DFT results

* hexagonal close-packed zinc metal: rev-vdW-DF2 average volume per atom 14.8 A^3/atom; vs experiment: volume = 15.21 Å³/atom (diffraction)
* AuCu$_5$Br$_6$ (space group P3m1, #156): DFT (LDA) average volume per atom 22.1 A^3/atom
* hexagonal close-packed metallic rhodium: DFT-PBE average volume per atom 14.2 A^3/atom; vs experiment: Rh (Fm-3m): volume = 13.75 Å³/atom (diffraction)
* Fe (space group I-43m): DFT-PBE (remark: doubtful) average volume per atom 12.0 A^3/atom; vs experiment: Fe (Im-3m): volume = 11.73 Å³/atom (diffraction)